compound & symmetry & case & functional & remark & result & measured \\
\hline
GeHfSiW & P2$_{1}$/m & using the HfTiSiGe cell parameters & PBEsol+SOC & - & density of states within about 0.2 eV of the Fermi level 0.512 states/eV per atom & - \\
C$_{8}$H$_{6}$O$_{2}$ & P2$_{1}$/c & - & HSE06+D3 & - & density 1.354 g/cm³; mean distance to the nearest neighbour 1.148 Å; lattice constant a 7.643 Å; lattice constant b 5.182 Å; lattice constant c 9.374 Å; β of the conventional cell 117.6 ° & - \\
Mn2MoN & P-6m2 & - & r2SCAN & - & net magnetic moment 1.03 μB/atom & - \\
InPd$_{4}$SbSn$_{2}$ & Pmm2 & - & PBEsol & - & density 10.05 g/cm³; mean distance to the nearest neighbour 2.762 Å; lattice constant a 3.369 Å; lattice constant b 4.287 Å; lattice constant c 10.29 Å; mean distance from the Pd site to its 9 nearest neighbours 2.817 Å & - \\
CoGaSc$_{2}$ & P4/mmm & - & LDA & - & density of states within about 0.2 eV of the Fermi level 0.658 states/eV per atom; mean Fermi velocity 3.761 10⁵ m/s; largest spin moment on one atom 0.000 μB & - \\
S$_{4}$Te$_{2}$V$_{2}$Zr & P$\bar{3}$m1 & - & LDA & - & net magnetic moment 0.24 μB/atom & - \\
beta-Mg$_{2}$O$_{4}$Si & - & - & PBEsol & - & onset of strong absorption (10 per μm) 6.202 eV; reflectance at 589 nm 7.808 %; refractive index at 589 nm 1.776; extinction coefficient at 589 nm 0.000; refractive index at 193 nm 2.055; extinction coefficient at 193 nm 0.176 & refractive index 1.702 (β, polycrystal, at 589 nm, mean index, very fine-grained pseudo-isotropic sample) \\
ordered In$_{0.5}$Al$_{0.5}$P & P3m1 & - & WC & doubtful: it includes the strain energy of another functional's geometry & formation energy -0.38 eV/atom & - \\
AgGaS$_{2}$ & R$\bar{3}$m & +0.75% shear, axes [11$\bar{2}$0] and [1$\bar{1}$00] & r2SCAN & doubtful & hole mass (harmonic mean over directions) 0.581 m_e & - \\
Mg4Pt2Ag & R-3m & -2.4% biaxial strain in the (0001) plane & r2SCAN & doubtful & energy relative to the unstrained cell 10.47 meV/atom & - \\
CaS$_{3}$Si & Pm$\bar{3}$m & - & MACE-MPA-0 (machine-learned potential) & - & longitudinal speed of sound in a polycrystal 6.341 km/s; transverse speed of sound in a polycrystal 3.395 km/s; elastic Debye temperature 418.4 K & - \\
Cd$_{5}$MgSTe$_{5}$ & Pmm2 & - & PBEsol & - & formation energy -0.48 eV/atom & - \\
MnNi$_{2}$O$_{6}$Ta & R3 & - & r2SCAN & - & density 7.240 g/cm³; mean distance to the nearest neighbour 1.962 Å; lattice constant a 5.059 Å; lattice constant c 13.95 Å; mean distance from the Mn site to its 6 nearest neighbours 2.029 Å & - \\
Ge$_{4}$HfPt$_{4}$Zr$_{2}$ & Immm & - & r2SCAN & doubtful: the average over energy may be far from the value at the Fermi level itself, and can even change the other way & density of states within about 0.4 eV of the Fermi level 0.309 states/eV per atom & - \\
Co$_{4}$NbTi$_{5}$ & P4/mmm & - & PBEsol & - & density of states within about 0.2 eV of the Fermi level 1.112 states/eV per atom; spin polarisation near the Fermi level 3.95 %; largest spin moment on one atom 0.325 μB & - \\
Ir$_{2}$Ti$_{2}$Y & I4/mmm & - & PET-OMat-S (machine-learned potential) & - & elastic constant C44 31.81 GPa; Poisson's ratio (Hill average) 0.382; longitudinal speed of sound in a polycrystal 4.455 km/s; transverse speed of sound in a polycrystal 1.948 km/s; elastic Debye temperature 243.7 K & - \\
Se$_{2}$TlYb & P6$_{3}$/mmc & using the CsYbSe$_{2}$ cell parameters & PBE0 & 4f levels left out & calculated smallest direct gap 3.458 eV & - \\
Bi$_{2}$O$_{6}$W & C2/m & under uniaxial strain of -1.5% in the [010] direction & AK13 & - & calculated band gap 2.42 eV & - \\
Cu2GaAlO4 & P-3m1 & - & HSE06 & - & calculated band gap 2.89 eV & CuAl0.5Ga0.5O2 (alloy, R-3m): band gap 2.84 eV (optical absorption) \\
AlCr$_{2}$O$_{6}$Y & R3 & R3 atomic arrangement with 12% mixed pairs & PBEsol+DMFT & not the ground state & largest lasting moment of a d shell in the paramagnet 2.927 μB; largest instantaneous moment of a d shell 3.066 μB & - \\
Ca$_{3}$N$_{2}$ & P$\bar{3}$m1 & - & PBEsol & - & calculated band gap 1.77 eV & Ca3N2 (α, anti-bixbyite, Ia-3): band gap 1.55 eV \\
TaNbO5 & Pm & at 10 GPa & r2SCAN & - & density 6.810 g/cm³; mean distance to the nearest neighbour 1.900 Å; shortest distance from Nb to its first shell of neighbours 1.892 Å; longest distance from Nb to its first shell of neighbours 2.138 Å; change in volume -10.92 % & - \\
Nb6MoCo & Pmmm & - & MACE-MPA-0 (machine-learned potential) & without LO-TO splitting & highest zone-center phonon frequency 227 cm-1 & - \\
C$_{3}$MoNbSi & P3m1 & - & mBEEF & - & density of states within about 0.4 eV of the Fermi level 0.340 states/eV per atom & - \\